Computed values

At the GGA-PBEsol level, Zr3TiN4 (zirconium titanium nitride) (space group R-3m) (compare: mixture) shows a GGA-PBEsol atomic volume of 11.18 Å³/atom and a formation energy calculated with the PBEsol functional of -1.895 eV atom⁻¹.
At the GGA-PBEsol level, the Nd-Mg-Co compound Nd4Mg3Co2 (space group P2/m) (compare: elements) (remark: 4f levels left out) shows a GGA-PBEsol atomic volume of 24.44 Å³/atom and a formation energy calculated with the PBEsol functional of -0.092 eV atom⁻¹.
At the GGA-PBEsol level, Hf5TaN6 (space group C2/m) (compare: mixture) shows a GGA-PBEsol atomic volume of 11.23 Å³/atom and a formation energy calculated with the PBEsol functional of -1.744 eV atom⁻¹.
According to GGA-PBEsol, the Ni-Ga compound Ni3Ga7 (space group Im-3m) (compare: structure) has a GGA-PBEsol atomic volume of 14.50 Å³/atom and a formation energy calculated with the PBEsol functional of -0.363 eV atom⁻¹.
At the GGA-PBEsol level, L12 titanium trialuminide (space group Pm-3m) (compare: structure) shows a GGA-PBEsol atomic volume of 15.39 Å³/atom and a formation energy calculated with the PBEsol functional of -0.374 eV atom⁻¹. Experiment gives TiAl3 (I4/mmm) a formation enthalpy of -149.6 kJ/mol (from fcc Al and alpha-Ti).
According to GGA-PBEsol, ZrTaN (space group P4/nmm) (compare: mixture) has a GGA-PBEsol atomic volume of 14.17 Å³/atom and a formation energy calculated with the PBEsol functional of -1.259 eV atom⁻¹.
At the GGA-PBEsol level, C15 LaRu2 (compare: mixture) shows a GGA-PBEsol atomic volume of 18.29 Å³/atom, a formation energy calculated with the PBEsol functional of -0.056 eV atom⁻¹ and a maximum local magnetic moment (PBEsol) of 0.00 μB. Experiment gives LaRu2 (Fd-3m) a volume of 19.49 Å³/atom (diffraction).
At the GGA-PBEsol level, Ba2Co(PO4)2 (space group P21/c) (compare: mixture) shows a GGA-PBEsol atomic volume of 14.39 Å³/atom, a formation energy calculated with the PBEsol functional of -2.497 eV atom⁻¹ and a maximum local magnetic moment (PBEsol) of 2.44 μB. In the lab, Ba2Co(PO4)2 (P21/c) shows a volume of 14.55 Å³/atom (diffraction).
According to GGA-PBEsol, La2Pd2Ge (lanthanum palladium germanide) (space group C2/c) (compare: mixture) has a GGA-PBEsol atomic volume of 21.82 Å³/atom and a formation energy calculated with the PBEsol functional of -0.866 eV atom⁻¹.
At the GGA-PBEsol level, hafnium tritelluride (HfTe3) (space group P21/m) (compare: mixture) shows a GGA-PBEsol atomic volume of 27.94 Å³/atom and a formation energy calculated with the PBEsol functional of -0.636 eV atom⁻¹.
At the GGA-PBEsol level, MnRh (space group Pm-3m) (compare: elements) shows a GGA-PBEsol atomic volume of 13.30 Å³/atom, a formation energy calculated with the PBEsol functional of -0.049 eV atom⁻¹ and a maximum local magnetic moment (PBEsol) of 3.39 μB. Measurements on MnRh (Pm-3m) find a volume of 14.10 Å³/atom (diffraction).
According to GGA-PBEsol, the Mn-Ir compound Mn3Ir (space group P63/mmc) (compare: elements) has a GGA-PBEsol atomic volume of 11.27 Å³/atom, a formation energy calculated with the PBEsol functional of -0.148 eV atom⁻¹ and a maximum local magnetic moment (PBEsol) of 0.00 μB.